Computed values

HSE06 hybrid DFT gives Al2NiB2 [P4/mbm] a C44 of 71.45 GPa, a Poisson's ratio νH in the Hill approximation of 0.243, a longitudinal sound speed in the polycrystalline material of 8.749 km s⁻¹, a polycrystalline transverse sound velocity of 5.094 km s⁻¹ and a θD from elastic constants of 790.8 K.
rVV10 gives C16H4Cl4N4 [P-1] a mean atomic volume of 12.4 A^3/atom. Experiment gives it a volume of 12.89 Å³/atom (296 K, diffraction).
r2SCAN meta-GGA predicts that CsRbK2Sr4Bi4 [I4mm] (+1.6% biaxial strain in the (001) plane, other dimensions held) has an electron band mass of 0.19 mₑ.
MACE-MPA-0 (machine-learned potential) gives Ti5CrMn6 [Immm] (+3% uniaxial strain along [010], other dimensions held) an energy relative to the unstrained structure of 10.59 meV per atom and a stress along the uniaxial loading direction (positive for tension) of 8.298 GPa.
DFT (PBEsol) gives B5AlN4P2 [R3] a mean atomic volume of 8.8 A^3/atom.
DFT (PBEsol) gives Co4Ir3 [R3m] (ε_[1-100] = +1%, uniaxial) a mean atomic volume of 12.3 A^3/atom.
HSE06 hybrid DFT gives Al2Ga2AgCu3Te8 [C2] a calculated lowest direct bandgap of 1.022 eV.
EAM (force field) gives Ni4Pd4Fe [C2/m] a B0 of 156 GPa.
r2SCAN meta-GGA predicts that CuCr5 [P4/mmm] has a density of states within about 0.2 eV of the Fermi energy of 0.932 states/eV per atom.
PET-MAD-S 1.6 (machine-learned potential) gives CuBaTe2 [P4/nmm] (-0.5% (001) biaxial strain) a mean atomic volume of 30.6 A^3/atom.
r2SCAN+D4 predicts that CsNaHgBi [R3m] has a density of states within about 0.2 eV of the Fermi energy of 0.961 states/eV per atom and a ⟨vF⟩ of 2.156 10⁵ m/s.
r2SCAN+D3(BJ) gives naphthalene (C10H8) a length of lattice vector a of 7.729 Å, a b lattice parameter of 5.871 Å, a c of 7.978 Å, a mass per unit volume of 1.291 g cm⁻³, a mean nearest-neighbour distance of 1.120 Å and an angle β between the conventional lattice vectors a and c of 114.3 deg. In the lab, C10H8 (P21/c) shows a = 5.708, b = 9.068, c = 14.421 Å (single crystal, 173 K, single-crystal X-ray diffraction, on the paper's own axes).